Calculated properties

- GePb2Si2C4Sn (P1), -1% uniaxial strain along [001]: hybrid DFT (HSE06) atomic volume 15.9 Å3/atom
- cubic IrGe2 (Fm-3m): DFT (PBEsol) near-Fermi-level density of states (DOS, window half-width ≈ 0.2 eV) 0.407 states/eV per atom, G_Hill 25.62 GPa, isotropic Young's modulus in the Voigt–Reuss–Hill (VRH) scheme 72.90 GPa, second-order elastic constant C11 186.9 GPa, second-order elastic constant C12 142.3 GPa, second-order elastic constant C44 28.14 GPa
- cubic double perovskite Ba2ScTaO6: PET-OMAD-S (machine-learned potential) atomic volume 13.8 Å3/atom
- Al4As3Bi (P-43m): QSGW calculated minimum direct band gap 1.153 eV
- monoclinic BaSrAg2S2Se (Cm), at 1 GPa: HSE12 calculated minimum direct band gap 2.296 eV
- trigonal YSc3In2N6 (P3m1), biaxially strained by +1.5% in the (10-10) plane: r²SCAN-L calculated minimum direct band gap 1.170 eV
- tetragonal WNi3 (I4/mmm): DFT (PBEsol) (remark: without LO-TO splitting) highest-frequency Γ mode without LO–TO splitting 269 cm-1
- tetragonal Na4Be4AsP3 (I4mm), at 9 GPa: hybrid DFT (HSE06) calculated minimum direct band gap 2.252 eV
- BaCaO2 (P63/mmc): r²SCAN+D3(BJ)-ATM calculated minimum direct band gap 3.561 eV
- tetradymite-type Bi2Te2Se, under uniaxial strain of +3% in the [1-100] direction, other dimensions fixed: GFN1-xTB (tight binding) (remark: without LO-TO splitting) highest-frequency Γ mode without LO–TO splitting 179 cm-1 [experimental value: unstrained Bi2Te2Se (R-3m): highest zone-centre phonon 157.7 cm⁻¹ (8 K, Raman scattering)]
- YCu2Zn3 (P6/mmm): HISS calculated band gap 0.00 eV
- trigonal Ge4SiC3 (P3m1): hybrid DFT (HSE06) calculated band gap 0.00 eV
- chalcopyrite CuGaTe2 (I-42d): MACE-MPA-0 (machine-learned potential) (remark: without LO-TO splitting) highest-frequency Γ mode without LO–TO splitting 192 cm-1
- tetragonal HgF (I4/mmm), at 8 GPa: r²SCAN+D4 atomic volume 16.0 Å3/atom [experimental value: HgF (I4/mmm) at ambient pressure: volume 18.25 Å³/atom (diffraction)]
- trigonal Ti3Mo2Ge3C8 (P3m1): BEEF-vdW enthalpy of formation 0.27 eV per atom
- tetragonal IrPt (P4/mmm): DFT (r2SCAN) density ρ 21.82 g/cc, mean NN distance 2.746 angstrom, unit-cell parameter a 2.764 angstrom, c-axis length 3.860 angstrom, mean bond length between the Pt site and its 12 nearest neighbours 2.752 angstrom
- SrSnWO6 (P312): PET-OMat-S (machine-learned potential) G_Hill 38.88 GPa, isotropic Young's modulus in the Voigt–Reuss–Hill (VRH) scheme 101.5 GPa, second-order elastic constant C11 201.8 GPa, second-order elastic constant C12 100.3 GPa, second-order elastic constant C13 47.81 GPa, second-order elastic constant C33 86.79 GPa
- rhombohedral Zr3N4 (R-3m): hybrid DFT (HSE06) calculated band gap 1.93 eV [experimental value: Zr3N4 (cubic Th3P4 type, I-43d): band gap 1.6 eV (direct; spectroscopy combined with theory, soft X-ray spectroscopy)]
- hexagonal HfVP (P-62m): HISS calculated band gap 0.00 eV
- cubic Mg3CuO4 (Pm-3m): r²SCAN+rVV10 atomic volume 9.2 Å3/atom
- cubic MnIrCoGe (F-43m), at 6 GPa: PBEsol+SOC net spin moment 1.24 μB/atom
- trigonal TiZrSSe3 (P3m1), lattice parameters set to TiPtSSe3 values: r²SCAN+rVV10 near-Fermi-level density of states (DOS, window half-width ≈ 0.2 eV) 0.135 states/eV per atom
- rhombohedral CaNi4O8 (R-3m), under uniaxial strain of -1.5% in the [0001] direction, other dimensions fixed: PET-OMat-S (machine-learned potential) min. optical phonon freq. at Γ (imag. as negative) 129.5 cm-1
- Ca2InSbO6 (C2/m): SevenNet-0+D3(BJ) (machine-learned potential) atomic volume 12.8 Å3/atom